Compound  Space group  Case  Method  Remark  Result  experiment
MgRu$_{6}$Zr$_{5}$  P$\bar{3}$m1  -  r2SCAN  -  net spin moment 0.00 μB/atom  -
AlMoZr  Imma  -  r2SCAN  -  E$_{form}$ -0.36 eV atom⁻¹  -
AcHg$_{2}$  P6/mmm  -  r2SCAN  -  width of the hyperbolic energy window 0.00 eV; chroma √(a*² + b*²) 6; lightness in CIE L*a*b* colour space 77; redness (a*) 6; b* value 0.0; lowest principal plasma energy 4.31 eV  -
Sb$_{2}$Sc$_{3}$Se  Immm  wavelength: 555, thickness: 200  PBEsol  -  b* value 0.0; chroma √(a*² + b*²) 1; flat-surface solar absorptance 55 %; T$_{vis}$ (daylight, 200 nm thick film) 0.00 %; width of the hyperbolic energy window 0.00 eV; ΔR between polarizations at 555 nm 1 points  -
Ca3Pd2  I4/mmm  -  r2SCAN+rVV10  -  V/N 25.2 Å^3/atom  -
CuKS$_{3}$Zr  Cmcm  -  r2SCAN  -  modulus of rigidity (G) 27.6 GPa; elastic modulus 68.5 GPa  -
CaFe2O4-type strontium indate  -  -  r2SCAN  -  modulus of rigidity (G) 72 GPa; elastic modulus 185 GPa  -
KSn  I41/acd  -  derived from AMSET without the carriers' screening of phonons (r2SCAN's bands fitted to HSE06's, with spin-orbit coupling), and from the phonons' Boltzmann equation (r2SCAN)  -  maximum p-type thermoelectric figure of merit at 600 K (κ$_{L}$ scaled from 300 K) 0.481  -
AgCdCuS$_{4}$Sn  I$\bar{4}$  temperature: 300  Boltzmann equation in r2SCAN  -  directionally averaged lattice contribution to the thermal conductivity at 300 K (DFT, r2SCAN) 2.08 W/(m·K); smallest principal value of the lattice thermal conductivity tensor at 300 K from the Boltzmann transport equation with r²SCAN 1.90 W/(m·K); κ$_{L}$ anisotropy (max/min) at 300 K from the r²SCAN phonon BTE 1.14; average phonon linewidth-to-frequency ratio at 300 K from the Boltzmann transport equation with r2SCAN 2.63 %; fractional contribution of intermode tunnelling to κ$_{ph}$ at T = 300 K from the phonon Boltzmann equation in r2SCAN 5.28 %  -
Er2CuS  Cmcm, no. 63  -  r2SCAN  -  lowest principal value of ρ$_{e}$-ph at 300 K from r2SCAN with any correction for spin-orbit interaction 24.24 μΩ-cm  -
AsCu$_{3}$S$_{4}$  Pmn2$_{1}$  -  r2SCAN  -  V/N 18.1 Å^3/atom  volume = 18.46 Å³/atom (diffraction)
lithium arsenide  P6$_{3}$/mmc  -  Boltzmann equation in r2SCAN  -  fractional contribution of intermode tunnelling to κ$_{ph}$ at T = 300 K from the phonon Boltzmann equation in r2SCAN 10.72 %; κ$_{L}$ anisotropy (max/min) at 300 K from the r²SCAN phonon BTE 1.03; smallest principal value of the lattice thermal conductivity tensor at 300 K from the Boltzmann transport equation with r²SCAN 3.27 W/(m·K); average phonon linewidth-to-frequency ratio at 300 K from the Boltzmann transport equation with r2SCAN 6.24 %; directionally averaged lattice contribution to the thermal conductivity at 300 K (DFT, r2SCAN) 3.32 W/(m·K)  -
Bi$_{3}$FeO$_{7}$  C222$_{1}$  -  r2SCAN  -  E$_{form}$ -1.22 eV atom⁻¹  -
BiSc$_{6}$Te$_{5}$  C2/m  -  r2SCAN+rVV10  -  net spin moment 0.00 μB/atom  -
Nb$_{8}$Ru  I4/mmm  -  PBEsol  -  logarithmic average phonon frequency ω$_{log}$ 17.7 meV; λ$_{L}$ (clean limit) 39 nm; coherence length ξ of the defect-free superconductor 150 nm; superconducting gap anisotropy on the Fermi surface 40 %; λ × mean-squared phonon energy 245 meV²  -
La5SbTe4  R-3m  -  r2SCAN+rVV10  -  V/N 33.9 Å^3/atom  -
MnO$_{5}$V$_{2}$  Cmcm  -  r2SCAN with the gap of HSE06, with independent particles  -  extinction coefficient k of the film at 248 nm 0.49; film RI at 248 nm 2.57  -
Cu$_{3}$Zr$_{4}$  I4/mmm  (001) facet  r2SCAN  -  E$_{vac}$ − E$_{F}$ 4.40 eV  -
AlCDyO  R$\bar{3}$m  -  HSE06, on the structure from r2SCAN+rVV10, of the electrons alone, at long wavelengths  -  refractive index n (HSE06) 2.662; birefringence Δn calculated with HSE06 0.390  -
Mg2Ge2Sb3P  C2  temperature: 300, mass of: Sb, mass: 74.9  Boltzmann equation in r2SCAN, with Sb's mass set to 74.9  -  off-diagonal share of the phonon thermal conductivity at 300 K from r2SCAN Boltzmann transport with one atomic species assigned a different mass 0.83 %; r2SCAN BTE 4ph share of heat-carrying phonon scattering at T = 300 K with mass substitution on one element 9.5 %; mean free path Λ$_{50}$ at which the normalized cumulative κ$_{lat}$ reaches 0.5 (r²SCAN BTE, one element's mass modified, T = 300 K) 140.0 nm; κ$_{L}$ along a at 300 K (BTE, r2SCAN, one element's mass modified) 9.18 W/(m·K); phonon thermal conductivity along the b axis at T = 300 K from r²SCAN Boltzmann transport calculations with the mass of one atomic species modified 8.95 W/(m·K); κ$_{ph}$ ∥ c (300 K, phonon BTE, DFT-r2SCAN, modified mass for one element) 8.23 W/(m·K)  -
AuNiSb$_{2}$  P$\bar{3}$m1  -  the Boltzmann equation for a metal (on r2SCAN's electron-phonon coupling, with PBEsol's spin-orbit correction)  -  conduction-electron mean free path at 300 K calculated with r2SCAN plus any correction for spin-orbit interaction 9.4 nm; phonon-limited electrical resistivity at 300 K (r2SCAN, including any spin-orbit correction) 13.77 μΩ-cm; ρ(300 K) for 8 nm × 8 nm wire (r2SCAN, SOC-corrected where applicable) 24.4 μΩ-cm; τ$_{Drude}$(300 K) 10.2 fs; resistivity anisotropy ρ$_{max}$/ρ$_{min}$ (r2SCAN, with any spin-orbit correction) 1.62; lowest principal value of ρ$_{e}$-ph at 300 K from r2SCAN with any correction for spin-orbit interaction 12.01 μΩ-cm  -
LaCoSi3  I4mm  (100) surface, no spin  r2SCAN  -  surface formation energy 1.26 J/m^2  -
O$_{8}$SnTi$_{3}$  P2  -  Boltzmann equation in r2SCAN  -  fractional contribution of intermode tunnelling to κ$_{ph}$ at T = 300 K from the phonon Boltzmann equation in r2SCAN 8.00 %; κ$_{L}$ anisotropy (max/min) at 300 K from the r²SCAN phonon BTE 1.69; lattice thermal conductivity along the least conductive direction at 300 K (r2SCAN) 5.64 W/(m·K); average phonon linewidth-to-frequency ratio at 300 K from the Boltzmann transport equation with r2SCAN 2.20 %; average κ$_{L}$ at 300 K (BTE, r2SCAN) 7.77 W/(m·K)  -
HfSiW  Pnma  -  vdW-DF-cx  -  net spin moment 0.00 μB/atom  -
InTi$_{2}$  P6$_{3}$/mmc  no spin  r2SCAN  -  V/N 18.4 Å^3/atom  -
PrLuO3  Pnma  -  r2SCAN+rVV10  4f moments left out  net spin moment 0.00 μB/atom  -
Au$_{2}$Cd$_{3}$  P$\bar{3}$m1  (11$\bar{2}$0) facet  r2SCAN  -  E$_{vac}$ − E$_{F}$ 4.30 eV  -
Cl$_{3}$SrTl  Pnma  -  HSE06  -  computed band gap 5.22 eV  -
Ba$_{3}$Nb$_{4}$O$_{12}$  Im$\bar{3}$m  -  HSE06  -  V/N 13.8 Å^3/atom  -
AuCo$_{2}$Y$_{5}$  I4/mcm  -  r2SCAN, from the optical spectrum  -  Drude plasma frequency 1.40 eV  -
As4S4  C2/c  -  HSE06  -  computed band gap 2.37 eV  As4S4 (α-realgar, P21/c): band gap = 2.4 eV
Ca$_{4}$GeO$_{6}$  R$\bar{3}$c  -  HSE06  -  computed minimum vertical gap between the valence and conduction bands 5.48 eV; bandgap calculated with spin–orbit coupling (SOC) 5.31 eV  -